Computed values

Cu$_{3}$V$_{2}$O$_{8}$ [P2$_{1}$/c, No. 14] / r2SCAN+U / volume per atom: 11.5 Å³ per atom; vs experimental value: volume = 11.40 Å³/atom (diffraction)
Ge$_{4}$SiO$_{4}$Te$_{2}$Se$_{4}$ [I$\bar{4}$, No. 82] / r2SCAN meta-GGA / volume per atom: 29.5 Å³ per atom
Bi$_{2}$MgB$_{4}$O$_{10}$ [P2$_{1}$/c, No. 14] / HSE06 hybrid DFT / volume per atom: 9.6 Å³ per atom
CaF$_{2}$ [P4$_{2}$/mnm, No. 136] / r2SCAN meta-GGA / volume per atom: 15.8 Å³ per atom; vs experimental value: CaF2 (Fm-3m): volume = 13.50 Å³/atom (100 K, diffraction)
Ag$_{3}$Zn$_{5}$Al$_{3}$ [P3m1, No. 156] / r2SCAN meta-GGA / volume per atom: 15.5 Å³ per atom
Nd3S4 [I-43d] / r2SCAN+rVV10 / volume per atom: 22.4 Å³ per atom; vs experimental value: volume = 22.13 Å³/atom (diffraction)
MnScGaS4 [Pnma] / r2SCAN meta-GGA / volume per atom: 20.7 Å³ per atom
V2O5 [P4/nmm] / HSE06 hybrid DFT / volume per atom: 14.0 Å³ per atom; vs experimental value: V2O5 (Pmmn): volume = 12.80 Å³/atom (292 K, diffraction)
LiBTe$_{2}$ [I$\bar{4}$2d, No. 122] / HSE06+D3 / volume per atom: 21.8 Å³ per atom
Sc2Nb4C3N3 [P-3m1] / r2SCAN meta-GGA / volume per atom: 11.2 Å³ per atom
HoCoSn [Pnma, No. 62] / r2SCAN meta-GGA / volume per atom: 20.6 Å³ per atom
ZnGe$_{3}$Sb$_{2}$ [P$\bar{4}$2$_{1}$m, No. 113] / r2SCAN meta-GGA / volume per atom: 27.4 Å³ per atom
orthorhombic NdGaO$_{3}$ / HSE06 hybrid DFT / volume per atom: 11.6 Å³ per atom; vs experimental value: volume = 11.44 Å³/atom (diffraction)
Na$_{2}$InIrS$_{4}$ [R$\bar{3}$m, No. 166] / r2SCAN meta-GGA / volume per atom: 19.2 Å³ per atom
MnCoGe$_{2}$ [P2$_{1}$, No. 4] / r2SCAN meta-GGA / volume per atom: 13.0 Å³ per atom
Ra$_{6}$Pt$_{2}$TlBi [Pmn2$_{1}$, No. 31] / r2SCAN+rVV10 / volume per atom: 42.5 Å³ per atom
PdAu$_{3}$H [P4/nmm, No. 129] / r2SCAN meta-GGA / volume per atom: 14.2 Å³ per atom
Na6Bi2Mg2HgCdO12 [P2] / r2SCAN meta-GGA / volume per atom: 12.4 Å³ per atom
Ti$_{6}$MnFe$_{14}$Si$_{7}$ [R$\bar{3}$, No. 148] / r2SCAN meta-GGA / volume per atom: 11.2 Å³ per atom
NdGd$_{3}$Ge$_{4}$O$_{14}$ [R$\bar{3}$m, No. 166] / r2SCAN meta-GGA / volume per atom: 11.5 Å³ per atom
Ti2AlO [P63/mmc] / r2SCAN+rVV10 / volume per atom: 12.7 Å³ per atom
Li₂SiSrTe₄ [No. 121] / r2SCAN+rVV10 / volume per atom: 29.6 Å³ per atom
Zr$_{3}$O$_{3}$N$_{2}$ [Cmcm, No. 63] / r2SCAN meta-GGA / volume per atom: 14.3 Å³ per atom
CuBe$_{2}$GaTe$_{4}$ [I$\bar{4}$, No. 82] / r2SCAN+rVV10 / volume per atom: 24.6 Å³ per atom